evGW0@r²SCAN run on TeSO6 [R-3, no. 148] finished: calculated lowest direct bandgap = 3.606 eV
LAK run on L12 Fe3Ga [Pm-3m], +2% biaxial strain in the (001) plane, other dimensions held finished: calculated band gap = 0.00 eV
LDA (VWN) run on CaCuAl [P-6m2, no. 187] finished: DOS within ~0.2 eV of EF = 0.629 states/eV per atom, Fermi velocity averaged over the Fermi surface = 6.291 10⁵ m/s
r2SCAN meta-GGA run on K2Li2SeTe [P4mm] finished: cell volume per atom = 27.2 Å³ per atom
rev-vdW-DF2 run on 1T-PtTe2, -0.8% biaxial strain in the (0001) plane finished: cell volume per atom = 26.2 Å³ per atom; vs expt.: unstrained PtTe2 (P-3m1): volume = 24.43 Å³/atom (diffraction)
HSE06+D3(BJ) run on In3GaSe3S [R3m], +3% shear strain between [1-100] and [0001] finished: calculated band gap = 1.24 eV
HSE06 hybrid DFT run on SrPtCu [P-6m2, no. 187] finished: DOS within ~0.2 eV of EF = 0.273 states/eV per atom, Fermi velocity averaged over the Fermi surface = 9.042 10⁵ m/s
optB88-vdW run on PtAl [P2/m, no. 10] finished: DOS within ~0.4 eV of EF = 0.339 states/eV per atom